DFT results

Compound; Symmetry; Case; Theory; Result; measured
rock-salt NiO; -; transition: Néel; PBE+U linear response; "Curie-Weiss temperature from linear response -408 K; magnon bandwidth from linear-response theory 127 meV; spin-wave velocity (linear response) 44.1 km/s"; Curie-Weiss temperature = -1310 K, highest magnon energy = 117 meV (roughly, at 78 K, by inelastic neutron scattering, on a crystal with four domains)
CrB-type MnB; -; transition: Curie; PBE linear response; Curie-Weiss temperature from linear response 972 K; MnB (Pnma): Curie-Weiss temperature = 575 K
Cs2AgFeCl6 double perovskite; -; transition: Néel; r²SCAN linear response; Curie-Weiss temperature from linear response -210 K; -
BaFe2O4; Cmc21; -; r²SCAN linear response; Curie-Weiss temperature from linear response -1494 K; -